DFT-r2SCAN gives CuAgTa [P4/nmm] (-0.5% uniaxial strain along [100]) a c lattice constant of 12.21 Å, a crystallographic density Dx of 12.41 g/cm3, an avg. NN distance rNN of 2.746 Å, a distance from tantalum to the closest atom in its first coordination shell of 2.771 Å, a maximum distance from Ta to its first-shell neighbors of 3.018 Å and a mean transverse strain ε_trans of 0.172 %.
DFT-r2SCAN predicts that ordered In0.8Ga0.2P0.8As0.2 [I-4m2] has a shear sound speed (polycrystalline) of 2.751 km/s and a Debye temperature from elastic wave velocities of 311.6 K.
r2SCAN+rVV10 predicts that MoO3-II (-1.5% biaxial strain in the (001) plane, other dimensions held) has a calculated electronic band gap of 2.05 eV. Experimentally, unstrained MoO3 (orthorhombic alpha-MoO3, Pnma) has a band gap of 3.2 eV.
rev-vdW-DF2 gives AsCl5 [P63/mmc] an average volume per atom of 28.1 Å^3/atom.
DFT-HSE06 predicts that MnNa2S2 [Ibam] (remark: not the ground state; without LO-TO splitting) has an ω_max(Γ) of 325 cm-1.
TASK gives ordered Sr0.5Ca0.5Co2C2 [I422] a calculated electronic band gap of 0.00 eV.
DFT-HSE06 gives Ba3N [Cmme] a calculated electronic band gap of 0.00 eV. In the lab, Ba3N (P63/mcm) shows a band gap of 0 eV (metallic, no gap).
vdW-DF-C09 predicts that Zr5Te4 [I4/m] (-0.8% biaxial strain in the (001) plane) has a N(E) within ~0.2 eV of EF of 0.607 states/eV per atom.
r2SCAN+D3(BJ) gives PtNbS2Se2 [Cm] a calculated electronic band gap of 0.00 eV.
DFT-HSE06 gives Mg5Pt6Al [Immm] an average volume per atom of 15.2 Å^3/atom.
DFT-r2SCAN gives CuAgTeO4 [I-4] an average volume per atom of 15.0 Å^3/atom.
TASK gives TcAg2FCl5 [I4mm] (on the lattice of K2TcFCl5) a N(E) within ~0.2 eV of EF of 1.006 states/eV per atom.
DFT-HSE06 predicts that Sn4Cu2Ag [C2/m] has an average volume per atom of 21.3 Å^3/atom.
DFT-PBEsol gives ordered Sc2In0.5Al0.25Ga0.25 [Imm2] (+3% biaxial strain in the (100) plane) a calculated electronic band gap of 0.00 eV.
HSE12s predicts that ScSrS2 [R-3m] (on the lattice of CaScS2) has a calculated electronic band gap of 0.00 eV.
MACE-MPA-0 (machine-learned potential) gives PdAg3Co12 [P-6m2] an isotropic shear modulus μ (Hill approximation) of 67.60 GPa, an isotropic Young's modulus in the Voigt–Reuss–Hill (VRH) scheme of 177.8 GPa, an elastic tensor component C11 of 281.7 GPa, an elastic tensor component C12 of 136.6 GPa, an elastic tensor component C13 of 82.30 GPa and an elastic tensor component C33 of 283.4 GPa.
r2SCAN+D4 predicts that P4S9 [P21/c] (-1% uniaxial strain along [100]) (remark: doubtful) has an orientationally averaged effective hole mass (harmonic average) of 3.075 m_0.
DFT-PBEsol predicts that ordered Ge0.5Sn0.5Te [P4/mmm] (+4.5% shear strain between [001] and [110]) has an elastic strain energy of 3.899 meV atom⁻¹ and a shear stress component of 0.980 GPa.
DFT-PBEsol gives Sn2Ni [I4/mcm] a N(E) within ~0.2 eV of EF of 0.461 states/eV per atom.
MVS gives CClAs [I4mm] a calculated minimum direct energy gap of 3.841 eV.
HSE06+D3(BJ) predicts that HfZr3Se6Te2 [P3m1] (at 4.5 GPa) has a N(E) within ~0.4 eV of EF of 0.141 states/eV per atom.
DFT-HSE06 predicts that BiNiAu6 [P4/mmm] (on the lattice of Pd6NiBi) has a calculated electronic band gap of 0.00 eV.
MACE-MPA-0 (machine-learned potential) gives Co2NiIn3 [I4/mmm] (I4/mmm order with 56% unlike pairs) an average volume per atom of 15.4 Å^3/atom.
QSGW predicts that Be4CsAs3 [P4/mmm] has a calculated minimum direct energy gap of 1.601 eV.
DFT-PBEsol predicts that Co2Ru10Mo3Ta [I4/mmm] (at 7.5 GPa) has a N(E) within ~0.4 eV of EF of 0.952 states/eV per atom.
DFT-r2SCAN gives Mo2W [P-1] (at 15 GPa) a unit-cell edge length a of 2.696 Å, a b of 5.164 Å, a c lattice constant of 6.778 Å, a crystallographic density Dx of 13.80 g/cm3, an avg. NN distance rNN of 2.692 Å and a distance from molybdenum to the closest atom in its first coordination shell of 2.690 Å.
SOGGA gives Mg2ZrNi4Ge [P4/mmm] (on the lattice of Mg2ZrRh4Ge) a N(E) within ~0.2 eV of EF of 0.699 states/eV per atom.
DFT-r2SCAN gives Co2FeAl [Fm-3m] (+0.8% biaxial strain in the (110) plane) a net magnetic moment μ of 1.26 μB per atom. In experiments on unstrained Co2FeAl (L2_1 Heusler, partly disordered, Fm-3m), the saturation moment per atom is 1.323 μB (SQUID magnetometry).
DFT-r2SCAN gives Hf5N4 [I4/m] (-2.4% biaxial strain in the (110) plane) an average volume per atom of 12.4 Å^3/atom.
MACE-MPA-0 (machine-learned potential) gives Fe5Co3 [I4/mmm] a bulk modulus B of 215 GPa.
PBEsol+DMFT predicts that AuCuPd6 [P2/m] (on the lattice of Ni6CuAu) has a long-time d-shell moment in the paramagnet (maximum over sites) of 0.084 Bohr magnetons, a max. d-shell μ_inst of 0.688 Bohr magnetons and a quasi-particle mass in units of the bare band mass of 1.111.
r2SCAN-L predicts that Al2ZnLaSi [I4mm] has a ΔEf of -0.46 eV per atom.